At the r²SCAN+rVV10 level, TlSnAsSe3 [P21/m] shows an average volume per atom of 26.3 Å3/atom. According to r2SCAN, Fr2TaF7 [C2/c] has an average volume per atom of 19.8 Å3/atom. Experimentally, K6NbTlAs4 (Pnma) has a volume of 31.54 Å³/atom (293 K, diffraction). According to r²SCAN+rVV10, K6NbTlAs4 [Pnma] has an average volume per atom of 30.7 Å3/atom. At the r2SCAN level, Na2Zn(OH)4 [P21/c] shows an average volume per atom of 9.5 Å3/atom. According to r²SCAN+U, Fr2NaMo3F12 [R-3m] has an average volume per atom of 18.5 Å3/atom. At the r²SCAN+U level, SrFeO2I [C2/m] shows an average volume per atom of 23.4 Å3/atom. According to r2SCAN, Nb5Mo4Cu [P4/mmm] has an average volume per atom of 16.4 Å3/atom. According to r²SCAN+U, Sr2Ti13O22 [C2] has an average volume per atom of 11.3 Å3/atom.